Simulation summary

PBEsol predicts that a neutral Fe-on-As antisite defect (FeAs) in Na$_{2}$FeZnAs$_{2}$ (P$\bar{4}$m2, no. 115) (24-atom cell, from the pure elements) (remark: not the ground state) has a formation energy of 2.9 eV.
PBEsol predicts that a (100)-oriented FeAlF$_{5}$ surface (Immm, no. 71) (7.2 Å film) has a largest spin moment on one atom of 3.300 μB.
Measurements on MnBi (P63/mmc) find an ordered moment of 3.9 μB (for Mn, at 5 K, by neutron diffraction, on a single crystal). revPBE gives MnBi (P63/mmc) a density of states within about 0.4 eV of the Fermi level of 0.482 states/eV per atom, a spin polarisation near the Fermi level of -5.64 % and a largest spin moment on one atom of 3.947 μB.
PBE predicts that substitutional C on the N site (CN) (site 1 of 8) in Ge$_{3}$Si$_{3}$N$_{8}$ (Pm, no. 6) (6.25% C) has a net spin moment of the cell of 0.999 μB and a largest spin moment on one atom of 0.365 μB.
PBEsol gives a (11$\bar{2}$0)-oriented O3-NaRhO$_{2}$ surface (9.4 Å film) a mean distance to the nearest neighbour of 2.094 Å, a distance between the film's outermost nuclei of 8.122 Å and a shortest distance between two atoms of 1.967 Å.
PBEsol gives a (100)-oriented WMoSi$_{4}$ surface (C2/m, no. 12) (15.7 Å film) a work function of 4.5 eV.
PBEsol predicts that a B substitutional on Zn in ilmenite-type zinc metastannate (1 in every 8 substituted) has a lattice constant a of 5.308 Å, a lattice constant c of 14.22 Å, a mean distance from the doped site to its 6 nearest neighbours of 2.199 Å and a change in volume per atom of 0.999 %.
LDA predicts that a nanosheet of Sb$_{2}$Se$_{3}$ (Pnma, no. 62) (3 layers) (remark: doubtful) has a mean electron effective mass of 0.25 electron masses.
PBE+D3(BJ) predicts that a neutral Nb-on-Mo antisite (site 2 of 3) in NbMo3S7Se (P3m1) (36-atom cell, from the pure elements) has a formation energy of -0.6 eV.
WC predicts that substitutional N on the O site (NO) in MgZnO$_{2}$ (R$\bar{3}$m, no. 166) (under +2.4% of biaxial strain in the (0001) plane ({111} on the underlying cubic axes), 1 in 14) has a net spin moment of the cell of 1 μB and a largest spin moment on one atom of 0.564 μB.
MACE-MPA-0 (machine-learned potential) gives LaSc$_{2}$GaO$_{6}$ (R3, no. 146) an elastic constant C44 of 58.91 GPa, a highest zone-centre vibration of the computed cell of 633.4 cm⁻¹, a Poisson's ratio (Hill average) of 0.312, a longitudinal speed of sound in a polycrystal of 6.547 km/s, a transverse speed of sound in a polycrystal of 3.419 km/s and an elastic Debye temperature of 493.0 K.
LDA gives a neutral Mo vacancy (VMo) in W$_{2}$MoN$_{3}$ (P$\bar{6}$m2, no. 187) (24-atom cell, from the pure elements) a formation energy of -0.6 eV.